First-principles data

We ran DFT-PBE on HfTiSi2C4(11-20) surface (P3m1) (4.9 Å film) and found that its ⟨dNN⟩ is 1.896 Å, its vertical distance between the film's topmost and bottommost nuclei is 3.594 Å and its separation of the closest pair of atoms is 1.787 Å. We ran hybrid DFT (HSE06) on a neutral P monovacancy (V_{P}) in Al5PAs4 (R3m) (40-atom cell) and found that its computed largest Eg near the Fermi energy is 0.469 eV and its computed HOMO-LUMO energy gap ΔEHL is 0.000 eV. When a 2D form of WMoS4 (C2/m) (1 layer) is calculated with optB86b-vdW, the electron affinity (EA) is 4.2 eV. When a 2D form of Hf2ZrS2Se4 (Cm) (1 layer) is calculated with rev-vdW-DF2 (remark: doubtful), the electron effective mass is 0.34 mₑ. We ran DFT-PBE on SnSi5C6 (P3m1) and found that its a-axis lattice constant is 3.177 Å and its c lattice constant is 15.67 Å. When TaWGe2Si2 (Amm2) is calculated with DFT-PBEsol, the V/N is 15 Å3/atom. We ran HSE03 on HfZrTiSiO8 (I-4m2) (remark: doubtful: it includes the strain energy of another functional's geometry) and found that its energy of mixing ΔE_mix (reference states: Zr2TiSiO8 and Hf2TiSiO8, both in space group I-4m2) is -1.873 meV per atom. We ran DFT (LDA) on SnGeSe4 (P2/m) (remark: doubtful) and found that its DOS within ~0.2 eV of EF is 0.171 states/eV per atom. When the (11-20) surface of Li4AgCuSb2 (R3m) (9.2 Å film) is calculated with SevenNet-l3i5 (machine-learned potential), the surface energy σ is 0.4 J/m^2. When P substituting for S in wurtzite ZnS (P63mc) (1 in 18) is calculated with RPBE (remark: doubtful: the moment doesn't fit the electron count, so bands are partly filled on this k-mesh), the total spin magnetic moment of the cell is 0.808 μ_B and the largest on-site spin moment is 0.125 μ_B. We ran EAM (force field) on Fe3Ni2 (C2/m) and found that its V/N is 12 Å3/atom. We ran DFT-PBEsol on MgHg2Zn3O6(100) surface (C2) (5.1 Å film) and found that its electron affinity (EA) is 4.2 eV. When the (11-20) surface of delta′-NbN (P63/mmc) (8.9 Å film) is calculated with optB86b-vdW (remark: doubtful: it includes the strain energy of another functional's geometry), the surface energy σ is 3.0 J/m^2. We ran DFT-PBEsol on CuSbS2 (Pmn21) and found that its a-axis lattice constant is 3.873 Å, its lattice parameter b is 10.78 Å, its c lattice constant is 3.873 Å, its calculated density is 5.121 g/cm³, its ⟨dNN⟩ is 2.402 Å and its separation of the closest pair of atoms is 2.245 Å. Measurements on CuSbS2 (chalcostibite, Pnma) find a density of 4.95 g/cm³ (natural mineral). We ran rVV10 on PbO (P4/nmm) and found that its a-axis lattice constant is 4.081 Å, its c lattice constant is 4.991 Å, its calculated density is 8.917 g/cm³, its ⟨dNN⟩ is 2.364 Å and its average layer spacing d_avg is 4.991 Å. Experimentally, PbO (P4/nmm) has a = 3.963, c = 5.009 Å (182 K, diffraction) and a density of 9.35 g/cm³ (litharge (tetragonal)). When HfZrRu2 (Fm-3m) is calculated with DFT-PBE, the V/N is 17 Å3/atom. We ran PBE+D3(BJ) on the neutral W self-interstitial (W_{i}) in WNbS2Se2 (P-6m2) (24-atom cell) and found that its DOS within ~0.4 eV of EF is 0.378 states/eV per atom. We ran rigid-ion Morse (force field) on Mg3Zn2O5 (C2/m) and found that its V/N is 9 Å3/atom. When a neutral B monovacancy (V_{B}) in monoclinic LiBO2 (32-atom cell) is calculated with DFT-PBE, the total spin magnetic moment of the cell is 1 μ_B and the largest on-site spin moment is 0.524 μ_B. We ran DFT (r2SCAN) on Ta4NbC5 (C2/m) and found that its a-axis lattice constant is 10.49 Å, its lattice parameter b is 3.161 Å and its c lattice constant is 7.746 Å. When AuAg3(001) surface (C2/m) (14.7 Å film) is calculated with DFT-PBE (remark: doubtful: it includes the strain energy of another functional's geometry), the surface energy σ is 0.8 J/m^2. When Zn2Hg2S3Se (Pmm2) is calculated with PET-MAD-S 1.6 (machine-learned potential), the bulk modulus B0 is 62 GPa. When La substituting for Ba in cubic BaF2 (Fm-3m) (1 in 8) is calculated with DFT (r2SCAN) (remark: doubtful), the total spin magnetic moment of the cell is 0.111 μ_B and the largest on-site spin moment is 0.004 μ_B. When the (010) surface of C54 TiSi2 (Fddd) (10.2 Å film) is calculated with SCAN (remark: doubtful: it includes the strain energy of another functional's geometry), the surface energy σ is 2.0 J/m^2.